Computed values

## Ba2ZnO3 (Immm)
vdW-DF-cx results
V/N: 17.2 Å³ per atom
experiment: Ba2ZnO3 (C2/c): volume 17.36 Å³/atom (diffraction)

## LiZrCu<sub>4</sub> (F-43m, no. 216)
r²SCAN results
V/N: 13.8 Å³ per atom

## ZrTe2S6 (C2/m), -2% biaxial strain in the (001) plane
HSE06+D3(BJ) results
remark: without LO-TO splitting
ω<sub>max</sub>(Γ): 332 1/cm

## Gd<sub>2</sub>Co<sub>2</sub>Si<sub>5</sub>Ge (Amm2, no. 38)
MACE-MPA-0 (machine-learned potential) results
E<sub>form</sub>: -0.67 eV per atom

## In<sub>4</sub>BP<sub>4</sub>As (I-4m2, no. 119), at 1 GPa
PET-OMAD-S (machine-learned potential) results
lowest zone-center optical phonon frequency (negative if imaginary): 41.40 1/cm

## Ta<sub>6</sub>Zn<sub>2</sub>GaAl<sub>3</sub> (C2, no. 5)
LDA results
remark: doubtful: it includes the strain energy of another functional's geometry
enthalpy of mixing ΔH<sub>mix</sub> from the Amm2 end members Ta<sub>2</sub>ZnAl and Ta<sub>2</sub>GaAl: -14.09 meV/atom

## CaRu<sub>3</sub>B<sub>2</sub> (P6/mmm, no. 191)
MS-PBEl results
electronic DOS in a window of about ±0.2 eV centered on the Fermi energy: 0.992 states/eV per atom

## L21 CrCo<sub>2</sub>Al, +2% biaxial strain in the (001) plane, other dimensions held
HSE06 results
remark: doubtful
lowest zone-center optical phonon frequency (negative if imaginary): -327.5 1/cm

## Nb<sub>3</sub>Mo<sub>3</sub>Pt<sub>2</sub> (R32, no. 155)
PBEsol results
remark: without LO-TO splitting
ω<sub>max</sub>(Γ): 283 1/cm

## Sr2HfZrO6 (Pm)
r²SCAN results
E<sub>form</sub>: -3.46 eV per atom

## ilmenite cadmium metastannate, -2.4% biaxial strain in the (10-10) plane
optB88-vdW results
calculated band gap: 1.27 eV
experiment: unstrained CdSnO3 (ilmenite, R-3): band gap 3.07 eV

## Ti<sub>4</sub>W<sub>5</sub> (P-3m1, no. 164)
LDA results
calculated band gap: 0.00 eV

## inverse perovskite Sc<sub>3</sub>InN, -3.6% uniaxial strain along [110]
OFR2 results
V/N: 17.0 Å³ per atom
experiment: unstrained Sc3InN (Pm-3m): volume 17.60 Å³/atom (diffraction)

## Sr6Bi3IBr2 (C2/m), +4.5% biaxial strain in the (001) plane
optB88-vdW results
V/N: 41.0 Å³ per atom

## WMoRu<sub>4</sub>Cu<sub>2</sub> (Amm2, no. 38)
LDA results
electronic DOS in a window of about ±0.2 eV centered on the Fermi energy: 0.955 states/eV per atom

## LuGaAl<sub>2</sub>S<sub>6</sub> (R3m, no. 160)
HSE06 results
calculated band gap: 2.29 eV

## MgZnSe2 (I-42d)
BEEF-vdW results
harmonic mean of the directional hole effective masses: 0.385 m_0
Voigt–Reuss–Hill shear modulus: 20.74 GPa
Hill-averaged Young's modulus: 54.49 GPa
elastic stiffness coefficient c<sub>11</sub>: 65.99 GPa
elastic stiffness coefficient c<sub>12</sub>: 40.04 GPa
elastic stiffness coefficient c<sub>13</sub>: 40.59 GPa

## BeAg2TiS4 (I-42m, No. 121)
TPSSh results
calculated band gap: 1.68 eV

## Ac2SH4 (R-3m)
r2SCAN+SOC results
E<sub>form</sub>: -1.19 eV per atom

## SrMg2H6 (P4/mmm), at 8 GPa
PBEsol results
V/N: 10.8 Å³ per atom

## Pt<sub>2</sub>AgCu (P4mm, no. 99)
r2SCAN-L results
electronic DOS in a window of about ±0.2 eV centered on the Fermi energy: 0.778 states/eV per atom
mean Fermi velocity ⟨v<sub>F</sub>⟩: 4.351 10⁵ m/s

## InAlCl6 (C2), +1% biaxial strain in the (001) plane
vdW-DF-cx results
total energy per atom referenced to zero strain: 1.153 meV/atom
average in-plane stress (σ<sub>xx</sub> + σ<sub>yy</sub>)/2 (tensile > 0): 0.706 GPa

## In<sub>6</sub>AlN<sub>6</sub>Sb (R3m, no. 160)
PBEsol results
E<sub>form</sub>: -0.09 eV per atom

## MgScTiCSn (Pmmm, no. 47), +0.75% uniaxial strain along [010]
LDA results
electronic DOS in a window of about ±0.2 eV centered on the Fermi energy: 0.580 states/eV per atom
total energy per atom referenced to zero strain: 0.554 meV/atom
uniaxial stress (+ tensile, − compressive): 1.361 GPa